Calculated properties

Q: What does r²SCAN give for D024 ZrPd3 (P63/mmc)?
A: The volume is 16.0 Å³ per atom.
When it is measured, the volume is 15.74 Å³/atom (diffraction).

Q: What does B3LYP give for CsGeB3O7 (Pna21)?
A: The volume is 14.8 Å³ per atom.
In experiments on it, the volume is 13.69 Å³/atom (293 K, diffraction).